Simulation summary

- AlGaSe5 [I-4]: HSE (remark: without LO-TO splitting) highest-frequency Γ mode without LO–TO splitting 387 cm^-1
- orthorhombic AgCNS, (001) plane strained biaxially by -3%, remaining dimensions unchanged: GGA-PBEsol calculated electronic band gap 2.15 eV [measured: AgCNS (C2/c): band gap 3.4 eV (powder, nanostructure, diffuse reflectance)]
- In3AsS2 [C2/m]: GGA-PBEsol density of electronic states g(E) within roughly 0.4 eV on either side of the Fermi level 0.268 states/eV per atom
- monoclinic MgTeSe₄ [P2/c]: GGA-PBEsol (remark: without LO-TO splitting) highest-frequency Γ mode without LO–TO splitting 270 cm^-1